Simulation summary

We ran r2SCAN meta-GGA on SrLaO2(O2) [Cm, monoclinic] and found that its calculated band gap is 0.29 eV. We ran HSE06 hybrid DFT on Sb8S3 [R-3m] and found that its calculated band gap is 0.00 eV. When SrAlSiN3 [Cc] is calculated with HSE06 hybrid DFT, the calculated band gap is 4.60 eV. We ran HSE06 hybrid DFT on MgNi4O8 [R-3m] and found that its calculated band gap is 1.98 eV. When tetragonal BaO2 [I4/mmm] is calculated with r2SCAN meta-GGA, the calculated band gap is 2.60 eV. When KNaSO4 [P3m1, trigonal] is calculated with r2SCAN meta-GGA, the calculated band gap is 6.01 eV. We ran GW (G0W0@HSE06) on K2Ca3I8 [C2/m] (start: HSE06) and found that its calculated band gap is 6.66 eV. When ScI2Cl [C2/m, monoclinic] is calculated with HSE06 hybrid DFT, the calculated band gap is 3.07 eV. When SiSe [Cmc21, orthorhombic] is calculated with HSE06 hybrid DFT, the calculated band gap is 1.27 eV. When kesterite-type Cu2ZnSnS4 is calculated with HSE06+D3, the calculated band gap is 1.54 eV. When As4S5 [P21/m] is calculated with HSE06 hybrid DFT, the calculated band gap is 2.50 eV. When Zn3In2Te6 [R3, rhombohedral] is calculated with HSEsol, the calculated band gap is 1.55 eV. When Cu2CdSiTeS3 [Pmn21] is calculated with HSE06 hybrid DFT, the calculated band gap is 1.59 eV. We ran GW (G0W0@r2SCAN) on LiErS2 [R-3m, rhombohedral] (remark: 4f levels left out) and found that its calculated band gap is 3.60 eV. When Ca2ZnN2 [I4/mmm, tetragonal] is calculated with HSE06 hybrid DFT, the calculated band gap is 1.65 eV. When it is measured, the band gap is 1.6 eV (crystalline Ca2ZnN2, powder). We ran r2SCAN+U on InVO2 [C2/m, monoclinic] and found that its calculated band gap is 0.00 eV. When LiCaPO4 [Cmcm, orthorhombic] is calculated with r2SCAN meta-GGA, the calculated band gap is 5.86 eV. When Li4CdO3 [Imm2, orthorhombic] is calculated with HSE06 hybrid DFT, the calculated band gap is 3.36 eV. We ran HSE06 hybrid DFT on chalcopyrite LiAlTe2 and found that its calculated band gap is 3.08 eV. We ran HSE06 hybrid DFT on Sr3Al2O6 [P21/c] and found that its calculated band gap is 4.66 eV. Experimentally, Sr3Al2O6 (Pa-3) has a band gap of 6.3 eV. We ran HSE06 hybrid DFT on Zn2ZrO4 [P4322, tetragonal] and found that its calculated band gap is 4.69 eV. When BaGa2Te4 [I422] is calculated with r2SCAN+rVV10, the calculated band gap is 0.76 eV. We ran r2SCAN+rVV10 on rock-salt PbPo (remark: without spin-orbit coupling) and found that its calculated band gap is 0.57 eV. We ran r2SCAN meta-GGA on PbMg2F6 [P-31m, trigonal] and found that its calculated band gap is 5.82 eV.